| crystal | space group | system | functional | remark | result | experiment |
|---|---|---|---|---|---|---|
| Cd<sub>2</sub>TeSe | Cm, no. 8 | -1.5% axial strain in the [010] direction | r2SCAN meta-GGA | - | distance from cadmium to the furthest atom in its first coordination sphere 2.830 Å; average Poisson strain 0.523 % | - |
| Tl<sub>6</sub>MnO<sub>4</sub> | P6<sub>3</sub>mc, no. 186 | - | PBE+U | - | max. atomic spin moment m<sub>s</sub> 4.510 μ_B | - |
| LuYO<sub>3</sub> | P3m1, no. 156 | +1% axial strain in the [11-20] direction | DFT (PBEsol) | - | V/N 12.9 Å³/atom | - |
| ScNbO<sub>4</sub> (scandium niobate) | Cmmm, no. 65 | -0.75% axial strain in the [100] direction | LAK | - | computed smallest valence-to-conduction band gap at the same k-point 2.726 eV | unstrained ScNbO4 (monoclinic wolframite-type, P2/c): band gap = 4.8 eV (powder, UV-vis diffuse reflectance) |
| MnFeNi<sub>6</sub> | P4/mmm, no. 123 | +1.6% (001) biaxial strain, out-of-plane dimension fixed | WC | - | net spin moment 1.24 μB/atom | - |
| CuCd<sub>2</sub>GaTe<sub>4</sub> | Cm, no. 8 | - | WC | - | V/N 31.1 Å³/atom | - |
| PbZnO2 | P4/nmm | +3% biaxial strain in the (001) plane, other dimensions held | DFT (PBEsol) | doubtful: the gap is so narrow that the bands may be inverted | m<sub>h</sub>* (harmonic average over directions) 0.777 m₀ | - |
| BaPdCdCu | F-43m, no. 216 | - | DFT (PBEsol) | - | electronic density of states near the Fermi level (within about 0.2 eV) 0.427 states/eV per atom; average band velocity magnitude at E<sub>F</sub> 6.266 10⁵ m/s | - |
| TaNbO<sub>5</sub> | Pm, no. 6 | uniaxial strain ∥ [001]: +2%, transverse dimensions constant | DFT-LDA | doubtful | computed smallest valence-to-conduction band gap at the same k-point 2.709 eV | - |
| rutile-type tungsten dioxide | - | biaxially strained by -2.4% in the (001) plane | DFT (PBEsol) | - | V/N 10.7 Å³/atom | unstrained WO2 (P21/c): volume = 11.09 Å³/atom (diffraction) |
| InAl<sub>3</sub>O<sub>6</sub> | Cm, no. 8 | - | RPBE | - | m<sub>h</sub>* (harmonic average over directions) 2.901 m₀ | - |
| TiMoS2Se2 | P3m1 | -0.5% uniaxial strain along [1-100] | GFN1-xTB (tight binding) | doubtful: it relaxed to a cell whose proportions differ from the given one's by over 8% | V/N 18.5 Å³/atom | - |
| Pb<sub>5</sub>STe<sub>4</sub> | I4/mmm, no. 139 | - | GFN1-xTB (tight binding) | - | V/N 28.7 Å³/atom | - |
| rock-salt barium sulfide | Fm-3m, no. 225 | - | r2SCAN meta-GGA | - | mass per unit volume 4.190 g/cm3; ⟨d<sub>NN</sub>⟩ 3.226 Å; lattice parameter along the a axis 6.451 Å; S-site bond length averaged over the 6 nearest neighbours 3.226 Å | density = 4.3 g/cm³ (cubic, 293 K), a = 6.386 Å (rock salt) |
| GaAlO3 | P21 | +1.5% uniaxial strain along [100] | GLLB-SC | doubtful | m<sub>h</sub>* (harmonic average over directions) 5.835 m₀ | - |
| Al | I-43d | - | rSCAN | - | electronic density of states near the Fermi level (within about 0.2 eV) 0.392 states/eV per atom | - |
| wolframite nickel tungstate | - | biaxially strained by -3% in the (100) plane | DFT (PBE) | - | computed electronic band gap 0.62 eV | unstrained NiWO4 (wolframite, P2/c): band gap = 2.97 eV |
| rutile vanadium dioxide | P4<sub>2</sub>/mnm, no. 136 | - | SevenNet-0 (machine-learned potential) | doubtful: it relaxed to a cell whose proportions differ from the given one's by over 8% | V/N 10.3 Å³/atom | volume = 9.77 Å³/atom (diffraction) |
| ScBiO<sub>3</sub> | I4/mcm, no. 140 | - | PET-OMat-S (machine-learned potential) | - | V/N 15.5 Å³/atom | ScBiO3 (C2): volume = 13.73 Å³/atom (diffraction) |
| GdScO<sub>3</sub> (gadolinium scandate) | P3m1, no. 156 | with the lattice vectors of GdLuO<sub>3</sub> | DFT (PBEsol) | - | max. atomic spin moment m<sub>s</sub> 6.770 μ_B | - |
| CdHgSSe | R3m, no. 160 | biaxially strained by -2% in the (0001) plane | PET-MAD-S 1.6 (machine-learned potential) | - | V/N 26.9 Å³/atom | - |
| InAl<sub>3</sub>Sb<sub>4</sub> | P-4m2, no. 115 | - | DFT-LDA | - | Hill-averaged shear modulus G<sub>H</sub> 27.60 GPa; modulus of elasticity (Hill average) 70.72 GPa; stiffness matrix element C11 96.21 GPa; stiffness matrix element C12 24.56 GPa; stiffness matrix element C13 41.24 GPa | - |
| Ga<sub>4</sub>TeSe<sub>3</sub> | P3m1, no. 156 | - | PET-OMat-S+D3(BJ) (machine-learned potential) | - | formation energy -0.47 eV/atom | - |
| FePdB<sub>2</sub> | Amm2, no. 38 | - | DFT (PBE) | - | lattice parameter along the a axis 3.058 Å; b 3.087 Å; lattice parameter c 7.928 Å; mass per unit volume 8.159 g/cm3; ⟨d<sub>NN</sub>⟩ 1.997 Å; minimum first-shell distance around Fe 2.143 Å | - |